* ScZr3N4 (Pm-3m): PBEsol volume 11.6 Å³ per atom
* BiAsS3 (Pmn21): PET-OMAD-S+D3(BJ) (machine-learned potential) volume 21.3 Å³ per atom
* Pb3BeS4 (C2/m): PBEsol volume 24.7 Å³ per atom
* La2O3 (R-3c): PET-OMAD-S (machine-learned potential) volume 18.0 Å³ per atom [measured: La2O3 (Ia-3): volume 18.62 Å³/atom (diffraction)]
* MgPt7 (Fm-3m): EAM (force field) volume 15.3 Å³ per atom
* Mg2Co3In (Cmmm): PBEsol volume 13.7 Å³ per atom
* FeRuTiGe (F-43m), +1.5% axial strain in the [001] direction: HSE06 volume 12.9 Å³ per atom
* titanium monoselenide (P63/mmc): PBEsol volume 16.5 Å³ per atom [measured: volume 17.06 Å³/atom (diffraction)]
* Si3C2 (Cm), (001)-plane biaxial strain: -1.6%: MEAM (force field) (remark: doubtful: it relaxed to a cell whose proportions differ from the given one's by over 8%) volume 11.4 Å³ per atom
* AlInZr2 (P4/mmm), (100)-plane biaxial strain: +0.5%: r²SCAN volume 20.7 Å³ per atom
* Ni3B (R-3c): r²SCAN volume 9.8 Å³ per atom [measured: Ni3B (Pnma): volume 9.48 Å³/atom (293 K, diffraction)]
* Ta4N3 (I4/mmm): r²SCAN volume 11.8 Å³ per atom
* Ga7Sb5As2 (R3m): HSE06 volume 27.2 Å³ per atom
* Ni3O8 (R-3): SevenNet-l3i5 (machine-learned potential) (remark: not the ground state) volume 10.5 Å³ per atom
* HfCo2Si2 (I4/mmm), (100)-plane biaxial strain: +1.5%: HSE06 volume 13.2 Å³ per atom
* Ti2NbSiC4 (P3m1): MACE-MPA-0 (machine-learned potential) volume 12.7 Å³ per atom
* Zn5HgMg2Te8 (P3m1): PBEsol volume 30.0 Å³ per atom
* Mg2SiO4 (P-3m1), +2% biaxial strain in the (0001) plane: PBEsol volume 10.8 Å³ per atom [measured: unstrained Mg2SiO4 (Pnma): volume 10.34 Å³/atom (diffraction)]
* MgCsSbBr6 (P312), pressurized to 3 GPa: HISS volume 33.1 Å³ per atom
* HfCdCu2Se2Te2 (Fmm2): r²SCAN volume 27.1 Å³ per atom
* CuMoTi (P4/nmm): PET-MAD-S 1.6 (machine-learned potential) volume 14.5 Å³ per atom
* CdV2O6 (Amm2): HSE06 volume 17.1 Å³ per atom [measured: CdV2O6 (C2/m): volume 12.01 Å³/atom (diffraction)]
* TiSnO4 (I41md): rigid-ion Morse (force field) volume 11.2 Å³ per atom
* Th3As4 (R-3m): PET-OMat-S (machine-learned potential) volume 27.3 Å³ per atom
* Pt3CaSr2Si6 (C2/m): TM volume 19.7 Å³ per atom
* Zr2Sn (P4/nmm): HSE06 volume 22.8 Å³ per atom
* H4SnP2F2 (C2/m), -2% biaxial strain in the (001) plane: LDA volume 13.1 Å³ per atom
* CaKI2Br (P1), (001)-plane biaxial strain: +1%: PET-MAD-S 1.6+D3(BJ) (machine-learned potential) volume 41.3 Å³ per atom
* RbAuH2 (R-3m): PBEsol volume 24.2 Å³ per atom
* CaB2SiO6 (R-3), +2% biaxial strain in the (11-20) plane: MACE-MPA-0 (machine-learned potential) volume 10.0 Å³ per atom
* GaAl3Y4O12 (P-1): SevenNet-0 (machine-learned potential) volume 10.7 Å³ per atom
* PbBePAs (I212121): r²SCAN volume 22.1 Å³ per atom